ZrBr2 (P63/mmc); r²SCAN; mean atomic volume: 26.2 Å^3/atom
Nb₂O₅ (C2); r²SCAN; mean atomic volume: 11.3 Å^3/atom [lab value: Nb2O5 (C2/c): volume 11.91 Å³/atom (diffraction)]
SiPo2 (P21/c); r²SCAN; mean atomic volume: 36.6 Å^3/atom
Al₂ZnO₄ spinel (Fd-3m); r²SCAN; mean atomic volume: 9.4 Å^3/atom [lab value: volume 9.46 Å³/atom (diffraction)]
Sn₂PbPo₃ (I4/mmm); r2SCAN+rVV10; mean atomic volume: 34.6 Å^3/atom
SrK₂Te (I4/mmm); r2SCAN+rVV10; mean atomic volume: 56.3 Å^3/atom
Li3Cr(PO4)2 (C2/m); r2SCAN+U; mean atomic volume: 9.5 Å^3/atom
SnIn₂CdP₄ (I-42m); r²SCAN; mean atomic volume: 25.6 Å^3/atom